Simulation summary

* lithium metaarsenate (LiAsO3) (space group Pnna): r2SCAN+rVV10 volume 8.9 Å³/atom; vs experiment: LiAsO3 (R-3): volume 9.48 Å³/atom (diffraction)